Calculated properties

At the isotropic Eliashberg theory in r²SCAN level, NbPS in Immm shows a superconducting temperature by isotropic Eliashberg theory in r2SCAN of 3.5 K. In experiments on it, the superconducting temperature is 12.5 K (orthorhombic). At the r2SCAN level, tetragonal RhCo4Fe3 in P4/mbm shows a shear modulus of 93 GPa and a Young's modulus of 241 GPa. According to r2SCAN, hexagonal MoZnN2 in P63mc has a volume of 10.4 Å³/atom. At the HSE06 level, rhombohedral perovskite CeBaO3 shows a calculated band gap of 4.13 eV. As measured, CeBaO3 (Pnma) has an optical gap of 4.1 eV (at an unstated temperature, by optical absorption spectroscopy). At the r²SCAN+rVV10 level, BaC in Amm2 shows a volume of 29.0 Å³/atom. According to r2SCAN, orthorhombic Rh2ZnO5 in Imm2 has an energy of formation of -1.01 eV/atom. At the r2SCAN level, rhombohedral GaFe3As2 in R-3m shows a bulk modulus of 104 GPa. At the r2SCAN level, tetragonal NiCo14 in P42/mnm shows a bulk modulus of 215 GPa. According to r²SCAN+rVV10, Au2SbI in P3 has an energy of formation of -0.06 eV/atom. According to r2SCAN, KBaAuTe in P4/nmm has an energy of formation of -1.17 eV/atom. According to r2SCAN, BaB3C2N in Pmma has a shear modulus of 56 GPa and a Young's modulus of 145 GPa. At the r²SCAN+rVV10 level, 1T-TiSe2 in P-3m1 (non-spin-polarized) shows a volume of 22.1 Å³/atom. In experiments on TiSe2 (P-3m1), the volume is 21.80 Å³/atom (diffraction).